Crystal  Symmetry  Case  Theory  Calculated band gap [eV]  measured
CsCl-type CsAu  Pm-3m  +2% uniaxial strain along [110]  GGA-PBE  1.09  unstrained CsAu (Pm-3m): optical gap = 2.5 eV (strong excitonic absorption threshold, weaker absorption at lower energies, optical absorption)
BaSc2TiO6  R32  -  HSE  3.31  -
Rb2GeClI5  I4mm  at 2 GPa  RPBE  0.00  -
GeSi4  R-3m  -0.75% uniaxial strain along [1-100]  optB88-vdW  0.61  Si0.8Ge0.2 (alloy, amorphous): optical gap = 1.62 eV (film, hydrogenated (a-Si1-xGex:H), glow discharge)
ordered In0.75Ga0.25Se  I-42m  -  RPBE  0.00  -
ordered Ga0.75Al0.25P0.75Sb0.25  Pmm2  at the lattice parameters of Ga3AlAs3Sb  r²SCAN  0.76  -
HfCSi  Fdd2  at 1.5 GPa  AM05  0.00  -
ordered SnS1.5Te0.5  C2  at 1 GPa  r²SCAN  1.67  -
hexagonal La2O2S  P-3m1  -  GGA-PBEsol  2.94  -
orthorhombic Li2NiO2  -  -  HSE  3.82  -
Pb5CdTe6  C2/m  -  LAK  1.05  -
Pb2SnSe3  Cmmm  -  GGA-PBEsol  0.00  Pb2SnSe3 (alloy, Fm-3m): band gap = 0.1 eV (film, doped, 2 K, infrared Landau-level magneto-spectroscopy)